TmMnAl9 (P63/mmc, #194) by PBE → cell volume per atom 17.5 Å³ per atom
TaNb6N7 (P-6m2, #187), (0001) plane strained biaxially by +1.2% by PBE → cell volume per atom 11.2 Å³ per atom
VRh2Sn (I4/mmm) by PBEsol → cell volume per atom 14.8 Å³ per atom; vs lab value: volume 15.04 Å³/atom (diffraction)
Ge5Si (Imm2, #44) by GFN1-xTB (tight binding) → cell volume per atom 23.9 Å³ per atom
BaFe2HfO6 (R3, #146) by PBEsol → cell volume per atom 12.0 Å³ per atom
YScAl2O6 (I-42m, #121) by PBEsol → cell volume per atom 9.6 Å³ per atom
CoCuAl2 (P4/mmm, #123) by PBE → cell volume per atom 12.5 Å³ per atom
LaLuO3 (P21/m, #11), (100) plane strained biaxially by +2.4% by PBEsol → cell volume per atom 14.5 Å³ per atom